DFT results

BiGaO3 (C2/m), +1.6% uniaxial strain along [001], other dimensions held; GGA-PBE; calculated E_g 1.7 eV
ordered Mg0.5Zn0.5O (P-4m2); DFT-LDA; calculated E_g 2.1 eV [lab value: Mg0.5Zn0.5O (alloy, P63mc): band gap = 4.5 eV (film)]
ordered WSe0.5Te1.5 (P3m1), -2.4% biaxial strain in the (0001) plane; PBE+D3(BJ); calculated E_g 0.6 eV
NaPd4Sb2 (R-3m); r2SCAN meta-GGA; calculated E_g 0.0 eV
Y2OTe2 (P-6m2), +1% uniaxial strain along [0001]; GGA-PBE; calculated E_g 0.5 eV
CrPS4 (chromium thiophosphate) (C2/m); HSE06 hybrid DFT; calculated E_g 2.0 eV [lab value: optical gap = 1.4 eV (optical absorption edge)]
SnPbGe2Se4 (Pm); MS2; calculated E_g 0.6 eV
AlB7N8 (Imm2); GFN1-xTB (tight binding) (remark: doubtful: it relaxed to a cell whose proportions differ from the given one's by over 8%); calculated E_g 0.4 eV
Ba3SrZr2Nb2O12 (I4mm), +1% uniaxial strain along [001]; GGA-PBEsol; calculated E_g 0.0 eV
α-gallium nitride, -2.4% uniaxial strain along [1-100]; HSE06@PBE; calculated E_g 3.2 eV [lab value: unstrained GaN (2H, P63mc): band gap = 3.44 eV (direct)]
VSnTe4 (P3m1), spins ferromagnetic; optB88-vdW; calculated E_g 0.0 eV
Cu2HgSiTe4 (Aem2); PBE0; calculated E_g 1.6 eV
TiWO5 (I4mm); HSE03; calculated E_g 1.8 eV
cubic PbTiO3 (Pm-3m); HSE06 hybrid DFT; calculated E_g 2.8 eV
ZrW2TaSi8 (C222); r2SCAN meta-GGA; calculated E_g 0.0 eV
ordered Sn0.5Si0.5C (P6_3mc), P3m1 order with 50% unlike pairs; HSE06@PBE; calculated E_g 2.0 eV